La2HfZn3In6 (#12)
functional: WC
computed E_gap: 0.00 eV

Ba2AuSb (#123)
functional: HISS+SOC
computed E_gap: 0.00 eV

NiSnO3 (#148)
functional: r²SCAN
computed E_gap: 1.80 eV

La2Ti2O7 (C2/m)
functional: HSE06
computed E_gap: 5.72 eV
observed: La2Ti2O7 (P21): optical gap 4.0 eV

Sc2TiGaC (#123)
functional: HSE06
computed E_gap: 0.00 eV

Hf4ZrS9Te (#156), +3% axial strain along [11-20] at fixed cross-section
functional: HSE06+D3(BJ)
computed E_gap: 0.00 eV

HfWNb2C4 (#47)
functional: PBEsol
computed E_gap: 0.00 eV

RhCuAl4 (#166)
functional: HSE12
computed E_gap: 0.00 eV

Mo3WO12 (#8)
functional: HSE06
computed E_gap: 2.39 eV

Sc3CuGa2AlGe2 (#38)
functional: r²SCAN
computed E_gap: 0.00 eV

InGaS2 (#160), -1% uniaxial deformation along [0001]
functional: HSE12
computed E_gap: 2.25 eV

scheelite-type ScVO4
functional: r2SCANh
computed E_gap: 3.78 eV
observed: ScVO4 (I41/amd): optical gap 3.49 eV (77 K, lowest band of the luminescence excitation spectrum)

TiCuAl4 (#123)
functional: r2SCAN+SOC
computed E_gap: 0.00 eV

HgCPN (#11)
functional: DD-r2SCANH
computed E_gap: 3.66 eV

RuTi2 (#139)
functional: PBEsol
computed E_gap: 0.00 eV

MgZnCuInS4 (#82)
functional: WC
computed E_gap: 0.92 eV